Calculated properties

- Ca2I3Cl (C2/m): r2SCAN+rVV10 formation enthalpy -2.1 eV per atom
- spinel magnesium orthogermanate: r2SCAN formation enthalpy -2.6 eV per atom
- PdGeBi (C2/m): r2SCAN+rVV10 formation enthalpy -0.2 eV per atom
- LuMoO4 (C2/c): r2SCAN+U formation enthalpy -2.9 eV per atom
- orthorhombic germanium disulfide: r2SCAN+rVV10 formation enthalpy -0.4 eV per atom [expt.: GeS2 (P21/c): formation enthalpy = -125 kJ/mol (at 298 K, by fluorine bomb calorimetry)]
- BaMo0.5Zr0.5O3 (P4/mmm), statistically disordered mixed crystal: r2SCAN+U formation enthalpy -3.2 eV per atom
- Mo0.641Sn0.359S2 (R3m), statistically disordered mixed crystal: r2SCAN+rVV10 formation enthalpy -0.6 eV per atom
- BiFe0.125Al0.875O3 (R3c), statistically disordered mixed crystal: r2SCAN+U formation enthalpy -2.2 eV per atom
- LaCuO3 (R-3c): r2SCAN formation enthalpy -2.3 eV per atom
- YV0.5As0.5O4 (I41/amd), random alloy: r2SCAN formation enthalpy -3.0 eV per atom
- zircon lutetium orthovanadate: r2SCAN formation enthalpy -3.2 eV per atom
- Chevrel-phase TbMo6S8: r2SCAN formation enthalpy -1.1 eV per atom
- ZnGeAs0.214P1.786 (I-42d), random alloy: r2SCAN formation enthalpy -0.3 eV per atom
- chalcopyrite cadmium tin arsenide: r2SCAN+rVV10 formation enthalpy -0.2 eV per atom [expt.: formation enthalpy = -60.7 kJ/mol]
- Sr3Fe2RuO9 (P-3m1): r2SCAN formation enthalpy -2.2 eV per atom
- silica (C2221): r2SCAN formation enthalpy -3.0 eV per atom [expt.: SiO2 (alpha, P3121): formation enthalpy = -910.94 kJ/mol, or -3.1471 eV/atom (298 K)]